BaCo2Ga3Al6 (space group P6/mmm); DFT (r2SCAN); mean atomic volume 18 Å³/atom
Mg2Ag6Sn (space group C2/m); DFT (r2SCAN); mean atomic volume 18 Å³/atom
MoOs<sub>3</sub> (space group P6<sub>3</sub>/mmc); DFT (r2SCAN); mean atomic volume 14 Å³/atom
Ni(O<sub>2</sub>)<sub>2</sub>F<sub>2</sub> (space group Pca2<sub>1</sub>); r2SCAN+rVV10; mean atomic volume 13 Å³/atom
Ca3SnCl8 (space group R-3m); r2SCAN+rVV10; mean atomic volume 28 Å³/atom
Zr<sub>4</sub>PdAg (space group P4/mmm); DFT (r2SCAN); mean atomic volume 21 Å³/atom
C₂H₅AgN₂O₅ (glycine silver nitrate) (space group P2₁/c, No. 14); r2SCAN+rVV10; mean atomic volume 9 Å³/atom; vs experiment: volume 9.66 Å³/atom (293 K, diffraction)
Ti<sub>4</sub>FeZn (space group P4/mmm); DFT (r2SCAN); mean atomic volume 15 Å³/atom
La<sub>3</sub>NiGa<sub>10</sub> (space group Pmmm); DFT (r2SCAN); mean atomic volume 20 Å³/atom
Sr<sub>2</sub>Rh<sub>12</sub>As<sub>7</sub> (space group P-6); DFT (r2SCAN); mean atomic volume 16 Å³/atom
CsIrHBr6 (space group P1); r2SCAN+rVV10; mean atomic volume 31 Å³/atom
Bi6MgNb3O18 (space group P1); DFT (r2SCAN); mean atomic volume 14 Å³/atom
ScMnB<sub>4</sub> (space group Pbam); DFT (r2SCAN); mean atomic volume 9 Å³/atom
Sc<sub>2</sub>Rh<sub>5</sub>Ir (space group Pbam); DFT (r2SCAN); mean atomic volume 15 Å³/atom
CaLaCu<sub>4</sub> (space group Immm); DFT (r2SCAN); mean atomic volume 20 Å³/atom
Sc<sub>3</sub>Cu<sub>8</sub> (space group C2/m); DFT (r2SCAN); mean atomic volume 14 Å³/atom
Sr<sub>2</sub>CuF<sub>8</sub> (space group P-1); DFT (r2SCAN); mean atomic volume 14 Å³/atom
Ba<sub>3</sub>Al<sub>2</sub>N<sub>4</sub> (space group C2/c); DFT (r2SCAN); mean atomic volume 17 Å³/atom
NaCo(CO₃)(SO₄) (space group #1); r2SCAN+U; mean atomic volume 13 Å³/atom
Ru<sub>2</sub>GaGe (space group P4/mmm); DFT (r2SCAN); mean atomic volume 14 Å³/atom
Cs3KCl4 (space group Cmmm); r2SCAN+rVV10; mean atomic volume 39 Å³/atom
Na<sub>2</sub>LiPSe<sub>4</sub> (space group I-4); r2SCAN+rVV10; mean atomic volume 24 Å³/atom
V<sub>2</sub>Ni<sub>9</sub>Cu (space group P4/mmm); DFT (r2SCAN); mean atomic volume 11 Å³/atom
Sr5Au4Ge (space group P4/mmm); DFT (r2SCAN); mean atomic volume 28 Å³/atom